formula, space group, system, method, remark, result, measured
Ni7Si, No. 212, -, r²SCAN, -, magnetization M 0.40 μ_B/atom, -
Pd5Fe (151), No. 65, -, r²SCAN, -, work function Φ 4.80 eV, -
GaO2H (01-15), No. 160, -, r2SCAN+rVV10, may be polar, surface formation energy 1.19 J m-2, -
Zr8CuN8S5, No. 10, -, r²SCAN, -, calculated VBM–CBM gap 0.00 eV, -
Na2Ni2Mo3O12, P-1, -, r2SCAN+U, -, mean atomic volume 13.9 Å³/atom, -
MgTeO3, No. 62, -, r2SCAN+U, -, K_0 94 GPa, -
In2Ag3Mn, No. 164, -, r²SCAN, -, ρ 8.99 g/cm3; energy above the lowest-energy combination of other phases 63 meV atom⁻¹; crystal binding energy relative to isolated atoms 2.76 eV/atom; Fermi-level density of states 0.35 per eV per atom, -
SnI2 (0001), No. 164, -, r2SCAN+rVV10, -, semilocal ionization energy 5.53 eV; electron affinity (semilocal DFT) 3.69 eV, "SnI2 (C2/m): ionisation energy = 5.64 eV (film, UPS)"
PdMnGe (211), No. 46, -, r²SCAN, -, surface formation energy 1.18 J m-2, -
Al2MnMg, No. 129, -, r²SCAN, -, ρ 3.43 g/cm3; energy above the lowest-energy combination of other phases 69 meV atom⁻¹; crystal binding energy relative to isolated atoms 3.16 eV/atom; Fermi-level density of states 0.37 per eV per atom, -
LiBa4B3N6, Im-3m, -, HSE, -, calculated minimum direct band gap 3.72 eV, -
K2La2Se3, R-3m, -, r2SCAN+rVV10, -, modulus of rigidity (G) 7 GPa; tensile modulus 19 GPa, -
GaRu3Ge2, No. 65, -, r²SCAN, -, calculated VBM–CBM gap 0.00 eV, -
Sn3Ti2HfB2O9N2, No. 143, neutral N monovacancy, r²SCAN, -, change in net spin moment caused by a single vacancy 1 Bohr magnetons, -
SrBiCuO2S, P4/nmm, -, optB86b-vdW, -, magnetization M 0.00 μ_B/atom, -
IrAl36B11N48, No. 1, -, r²SCAN, -, ρ 3.50 g/cm3; energy above the lowest-energy combination of other phases 245 meV atom⁻¹; crystal binding energy relative to isolated atoms 5.82 eV/atom, -
chalcopyrite ZnSiP2, I-42d, interstitial H, "the study of a defect (r2SCAN, against HSE06's band edges)", -, "E_form (mid-gap Fermi level, growth conditions favoring the defect) 1.71 eV", -
Ga7MnZnAg7O8S8, No. 1, -, r²SCAN, -, modulus of rigidity (G) 20 GPa; tensile modulus 55 GPa, -
Zn4Co7Si, No. 71, -, r²SCAN, -, magnetization M 0.00 μ_B/atom, -
Nb7Ta6Te26, No. 167, -, r2SCAN+D4, -, magnetization M 0.00 μ_B/atom, -
RuBiO5, No. 1, -, r2SCAN+rVV10, -, E_exf per unit area 16.5 meV Å⁻², -
Sc31AuSe32S16, No. 12, -, r2SCANh, -, ΔE_f -2.02 eV/atom, -
Pt5Mn2W, No. 65, neutral Mn monovacancy, r²SCAN, -, change in net spin moment caused by a single vacancy -3.38 Bohr magnetons, -
CsTl3F4, Pm, -, r2SCAN+rVV10, -, ρ 7.63 g/cm3; energy above the lowest-energy combination of other phases 37 meV atom⁻¹; crystal binding energy relative to isolated atoms 3.53 eV/atom, -